First-principles data

## tetragonal strontium acetylide
HSE06+D3 results
E_form: -0.04 eV atom⁻¹
lab value: formation enthalpy = -84.5 kJ/mol, or -0.292 eV/atom (tetragonal, 298 K)

## tetragonal tungsten silicide [No. 139]
DFT-HSE06 results
E_form: -0.37 eV atom⁻¹
lab value: formation enthalpy = -91.8 kJ/mol, or -0.317 eV/atom

## iridium disulphide [No. 62]
rVV10 results
E_form: -0.44 eV atom⁻¹
lab value: formation enthalpy = -138 kJ/mol

## C15 ScIr2 [No. 227]
revPBE+D3 results
E_form: -0.71 eV atom⁻¹
lab value: formation enthalpy = -199 kJ/mol (by direct synthesis calorimetry)

## Sc5Sn3 [No. 193]
HSEsol results
E_form: -0.80 eV atom⁻¹

## antifluorite dilithium telluride
RPBE results
E_form: -1.03 eV atom⁻¹
lab value: formation enthalpy = -85 kcal/mol (298 K)

## calcium gadolinium oxoborate [No. 8]
vdW-DF2 results
E_form: -3.32 eV atom⁻¹

## rock-salt lanthanum monoselenide [No. 225]
r²SCAN+D3 results
E_form: -2.28 eV atom⁻¹
lab value: formation enthalpy = -398.5 kJ/mol (298 K)